Simulation summary

optPBE-vdW gives CuIn5 (P-3m1) a ΔEf of 0.05 eV atom⁻¹.

PET-MAD-S 1.6 (machine-learned potential) predicts that AgMgBr3 (R-3) has a frequency of the lowest Γ-point optical mode (negative values denote imaginary frequencies) of 19.76 cm⁻¹.

PBEsol+DMFT predicts that TiSiO4 (I-4) (+1.5% biaxial strain in the (001) plane) has a largest paramagnetic-state d-shell local moment at long times of 0.046 μB and a largest unscreened (instantaneous) d-shell local moment of 1.200 μB.

r2SCAN gives zinc tin diphosphide (ZnSnP2) (P-4m2) (under biaxial strain of -0.8% in the (001) plane) a strain energy of 1.152 meV atom⁻¹ and an average of the two in-plane principal stresses (tension taken as positive) of -0.963 GPa.

r2SCAN+rVV10 gives 2H-MoTe2 (P63/mmc) (-0.5% uniaxial strain along [11-20]) an a of 3.545 angstrom, a unit-cell parameter c of 14.22 angstrom, a calculated density of 7.559 g/cc, an average nearest-neighbor distance of 2.721 angstrom, a shortest Mo–neighbor distance in the first coordination shell of 2.721 angstrom and a maximum first-shell Mo–neighbour separation r_max of 2.725 angstrom. As measured, unstrained MoTe2 (2H, P63/mmc) has a = 3.521, c = 13.966 Å (XRD). As measured, unstrained MoTe2 (P63/mmc) has a density of 7.7 g/cm³.

HISS+SOC predicts that AgTi6Sb2 (P-62m) has a mean density of states in a window of roughly ±0.2 eV centred on EF of 0.583 states/eV per atom.

vdW-DF-cx predicts that YLaK2Te4 (P2/m) (remark: doubtful) has a CBM effective mass of 0.48 m_0.

r2SCAN gives Ga9NAs8 (P31m) (under biaxial strain of +0.8% in the (10-10) plane) (remark: without LO-TO splitting) a highest Γ-point phonon frequency of 462 cm⁻¹.

HSE06 gives TaSr2NO3 (Cmcm) a theoretical Eg (direct) of 2.017 eV.

r2SCAN0 gives TlSbTeO6 (P312) a theoretical band gap of 4.29 eV.

PBEsol gives MoPt2-type Pt2W ([100] axis strained uniaxially by -1.5%) a mean density of states in a window of roughly ±0.2 eV centred on EF of 0.541 states/eV per atom, a ⟨vF⟩ of 5.864 10⁵ m/s, a strain energy of 4.475 meV atom⁻¹ and an applied uniaxial stress (σ > 0 for tension) of -6.831 GPa.

HSE06 predicts that Ta3Se (Pm-3n) has a ΔEf of -0.02 eV atom⁻¹.

r2SCAN predicts that Zn4SSe3 (P-43m) (at 4 GPa) has an a of 5.499 angstrom, a calculated density of 5.299 g/cc, an average nearest-neighbor distance of 2.348 angstrom, a shortest S–neighbor distance in the first coordination shell of 2.315 angstrom, a maximum first-shell S–neighbour separation r_max of 2.315 angstrom and a volumetric change of -5.126 %.

PBEsol predicts that LaSb2O4I (P4/mmm) has a ΔEf of -2.01 eV atom⁻¹.

PBEsol+D3(BJ) gives dilithium oxide (Li2O) (Fm-3m) ([001] axis strained uniaxially by +4.5%) a frequency of the lowest Γ-point optical mode (negative values denote imaginary frequencies) of 452.0 cm⁻¹.

optB88-vdW predicts that MgAgRbCl4 (I4mm) has an orientationally averaged effective hole mass (harmonic average) of 2.579 m_0.

r2SCAN predicts that Fr2CsAuF6 (Fm-3m) has a volume per atom of 23.3 Å³/atom.

MACE-MPA-0 (machine-learned potential) predicts that Ca3SrSiGeO8 (C2) has a vt (polycrystal) of 3.402 km s⁻¹ and a Debye characteristic temperature from elastic data of 463.4 K.

optB86b-vdW gives Sn2S3Se (P3m1) a mean density of states in a window of roughly ±0.2 eV centred on EF of 0.397 states/eV per atom.

r2SCAN predicts that bismuth orthotantalate (BiTaO4) (I4_1/a) has a frequency of the lowest Γ-point optical mode (negative values denote imaginary frequencies) of 59.93 cm⁻¹, an ε∞ (isotropic average) of 5.460, a polarization-averaged long-wavelength refractive index of 2.337 and a signed birefringence (nε − nω) of -0.096.

PBEsol gives BAl4N2As3 (I-4m2) a ΔEf of -0.46 eV atom⁻¹.

PET-MAD-S 1.6 (machine-learned potential) predicts that SnPdF6 (R-3) (under biaxial strain of -0.75% in the (0001) plane) has a strain energy of 0.115 meV atom⁻¹ and an average of the two in-plane principal stresses (tension taken as positive) of -0.188 GPa.

MS0 gives InTi4N2S (P-6m2) a ΔEf of -1.38 eV atom⁻¹.

r2SCAN gives fcc gold an EPC constant λ of 0.210 and an electron mean free path at 300 K of 30.72 nm. In the lab, Au (Fm-3m) shows an electron–phonon coupling constant of 0.13 (femtosecond pump-probe reflectivity).